hexagonal lutetium sesquioxide(0001), 11.5-Å-thick slab
functional: revPBE+D3
computed VBM–CBM gap: 3.76 eV
experiment: bulk Lu2O3 (Ia-3): band gap = 5.5 eV (optical edge)

defect chalcopyrite cadmium selenogallate (I4̄, tetragonal)
functional: AM05
computed VBM–CBM gap: 1.44 eV
experiment: band gap = 2.43 eV (defect chalcopyrite, 298 K)

In₄As₃Sb (Pmm2, orthorhombic)
functional: LDA
computed VBM–CBM gap: 0.00 eV

Ta₃Hf₂(100) (C2/m, monoclinic), 6.9-Å-thick slab
functional: PBEsol
computed VBM–CBM gap: 0.00 eV

YScSi₂O₇ (C2, monoclinic)
functional: PBE
computed VBM–CBM gap: 4.64 eV

RuCo₃(0001) (P6₃/mmc, hexagonal), 8.0-Å-thick slab
functional: PBE
computed VBM–CBM gap: 0.00 eV

TiSiC₂(112̄0) (P6₃mc, hexagonal), 4.8-Å-thick slab
functional: RPBE
remark: doubtful: the gap is so narrow that the bands may be crossed or inverted
computed VBM–CBM gap: 0.06 eV

L12 FeNi₃
functional: vdW-DF-C09
computed VBM–CBM gap: 0.00 eV